NaMnCrCl6 (R3) by DFT (PBE) → mean atomic volume 25.1 Å³ per atom
LaBeBO4 (P63) by hybrid DFT (HSE06) → computed direct band gap 6.13 eV
NaAgSnSe2 (P4/nmm, tetragonal) by HSEsol → formation energy per atom -0.59 eV/atom
WReRuGa (F-43m, cubic) by DFT (PBE) → elastic shear modulus 110 GPa, Young's modulus of elasticity 291 GPa
K4BaU3O12 (Im-3m, cubic) by r²SCAN+rVV10 → mean atomic volume 17.0 Å³ per atom; vs lab value: volume = 16.59 Å³/atom (diffraction)
K2V3O8 (P1, triclinic) by DFT (r2SCAN) (remark: the magnetic order is undecided) → largest atomic magnetic moment 0.63 μ_B, saturation magnetization 0.06 T, energy gain of the FM state over the most stable alternative spin configuration 0.0 meV per magnetic atom; vs lab value: K2V3O8 (P4bm): ordered moment = 0.72 μB (single crystal, for V, 1.6 K, single-crystal neutron diffraction)
Be2MnF6 (I-42m, tetragonal) by DFT (PBE) → formation energy per atom -2.90 eV/atom
CrOsO4 (P2/c) by r²SCAN+U → largest atomic magnetic moment 2.30 μ_B, saturation magnetization 0.00 T
RbKO (Pnma, orthorhombic) by DFT (r2SCAN) → formation energy per atom -1.07 eV/atom
Co2InTe3 (I-4m2) by DFT (r2SCAN) → largest atomic magnetic moment 2.05 μ_B, saturation magnetization 0.00 T, absolute spin polarisation at the Fermi level 0.0 %, energy gain of the FM state over the most stable alternative spin configuration -67.7 meV per magnetic atom
Sr2Co2O5 (Pmmm, orthorhombic) by r²SCAN+U → energy gain of the FM state over the most stable alternative spin configuration -296.6 meV per magnetic atom
Th3PaO8 (Cmmm, orthorhombic) by DFT (r2SCAN) → formation energy per atom -4.09 eV/atom
CaAu2O4 (I41/a) by mBJ → computed TB-mBJ direct–fundamental bandgap difference ΔEg 0.00 eV
H3SiAsO6 (P6_3, hexagonal) by r²SCAN+rVV10 → net magnetic moment μ 0.00 μB per atom
2H-NbS2 by r²SCAN+rVV10 → net magnetic moment μ 0.00 μB per atom
C3O3N3Cl3 (R32, rhombohedral) by hybrid DFT (HSE06) → computed band gap Eg 4.92 eV